* Hf3Si, (111) film, about 7 Å thick: DFT (PBEsol) lattice parameter along the a axis 5.968 Å, mean nearest-neighbour distance 2.924 Å, vertical distance between the top and bottom atoms 4.841 Å
* InSc3 in Pm-3m: DFT (PBEsol) lattice parameter along the a axis 4.455 Å [experiment: a = 4.46 Å]
* RhCr in P4/mmm, Pd incorporated on the Rh sublattice, 1 of 16 replaced: DFT (r2SCAN) lattice parameter along the a axis 2.626 Å, cell parameter along the c axis 3.666 Å, average of the 12 shortest interatomic distances from the doping site 2.647 Å, relative change in volume per atom 0.286 %
* MoWZrN2 in Cc: DFT (r2SCAN) lattice parameter along the a axis 8.886 Å, b-axis length 5.250 Å, cell parameter along the c axis 5.994 Å, density 10.84 g cm⁻³, mean nearest-neighbour distance 2.096 Å, interaxial angle β in the conventional cell 119.0 deg
* silver tricyanomethanide (AgC4N3) in Ima2: r²SCAN+D3(BJ) lattice parameter along the a axis 7.853 Å, b-axis length 9.578 Å, cell parameter along the c axis 6.375 Å [experiment: a = 8.064, b = 9.777, c = 6.279 Å (single crystal, 100 K, single-crystal X-ray diffraction, on the paper's own axes)]
* Pt2RhTa3 in P4/mmm: DFT (r2SCAN) lattice parameter along the a axis 2.815 Å, cell parameter along the c axis 12.08 Å, density 17.98 g cm⁻³, mean nearest-neighbour distance 2.793 Å, Rh–neighbour distance averaged over the 12 closest atoms 2.786 Å
* RuY3O7 in C222_1, Ir incorporated on the Ru sublattice, 1 of 4 replaced: DFT (r2SCAN) (remark: not the ground state) lattice parameter along the a axis 7.414 Å, b-axis length 10.42 Å, cell parameter along the c axis 7.360 Å, average of the 6 shortest interatomic distances from the doping site 1.961 Å, relative change in volume per atom 0.041 %
* CdAgCsTe2 in I-4m2: DFT (r2SCAN) lattice parameter along the a axis 4.636 Å, cell parameter along the c axis 16.00 Å